Computed values

Crystal, Space group, System, Method, Remark, Result, lab value
LiMn2Ni9, P4/mmm, (113) surface, r2SCAN, -, E_vac − EF 4.4 eV, -
MgMnTe2, P-4m2, -, r²SCANh, -, largest atomic magnetic moment 4.48 Bohr magnetons; magnetic polarization J 0.00 T; ferromagnetic stabilization energy relative to the lowest competing magnetic order -35 meV per magnetic atom, -
Si, Ia-3, -, r2SCAN, -, average volume per atom 18 Å^3/atom, volume = 18.26 Å³/atom (diffraction)
tetragonal ZnNb4Si, P4/mcc, (100)-oriented surface, r2SCAN, -, E_vac − EF 4.0 eV, -
monoclinic Ga2Cd3Te6, C2, -, HSE06, -, magnetization M 0.0 μ_B/atom, -
hexagonal SnHfSc, P6_3/mmc, -, r2SCAN, -, largest atomic magnetic moment 0.26 Bohr magnetons; magnetic polarization J 0.11 T; Fermi-level spin polarization magnitude 17 %; ferromagnetic stabilization energy relative to the lowest competing magnetic order 4 meV per magnetic atom, -
tetragonal Co5B2P, I4/mcm, -, r2SCAN, -, ρ_calc 7.89 g/cm^3; energy above the convex hull of competing phases 62 meV per atom; atomisation energy per atom 5.18 eV/atom; density of states at the Fermi level 0.47 per eV per atom, -
tetragonal TiCrO4, I4_1/amd, -, r²SCAN+U, -, average volume per atom 9 Å^3/atom, -
Sr4Fe3O10, I4/mmm, -, "r²SCAN, with independent particles", -, film extinction coefficient at 248 nm 0.45; real part of the film's complex refractive index at 248 nm 1.54, -
tetragonal IrNiScSi3, I4/mmm, "(116)-oriented surface, spin-paired calculation", r2SCAN, -, surface energy per unit area 1.6 J m-2, -
VPtAl, P63/mmc, -, r2SCAN, -, average volume per atom 15 Å^3/atom, -
monoclinic NdNa2P5O15, Cc, -, DD-r²SCANH, 4f levels left out, calculated bandgap energy 9.8 eV, -
monoclinic Ca2O2F2, C2/m, -, HSE06, -, calculated bandgap energy 5.8 eV, -
monoclinic SrTe3O8, C2/c, temperature: 300, HSE06, -, "largest principal value of the lattice thermal conductivity tensor at 300 K (HSE06, phonon BTE) 6.55 W/m-K; directionally averaged lattice thermal conductivity κL of the isotopically pure crystal at 300 K from the HSE06 phonon BTE 4.36 W/m-K; Γ_4ph/Γ_total of heat-carrying modes (300 K, BTE, HSE06) 4.4 %; MFP below which phonons contribute 50% of κ_lat at 300 K (HSE06, BTE) 39.7 nm; HSE06 lattice thermal conductivity in the a direction at 300 K from the phonon BTE 3.50 W/m-K; HSE06 phonon thermal conductivity in the b direction at 300 K from Boltzmann transport theory 2.91 W/m-K", -
Y2MgS3, P-3m1, -, r2SCAN, -, width of the transparency window above the lowest plasmon 0.00 eV; width of the spectral range with hyperbolic behavior 1.22 eV; C* value in CIELAB colour space 20; L* 76; a* value -10; CIELAB b* 18, -
tetragonal gadolinium bismuthide (GdBi), P4/mmm, -, r2SCAN, -, ρ_calc 10.32 g/cm^3; energy above the convex hull of competing phases 317 meV per atom; atomisation energy per atom 3.92 eV/atom; density of states at the Fermi level 0.82 per eV per atom, -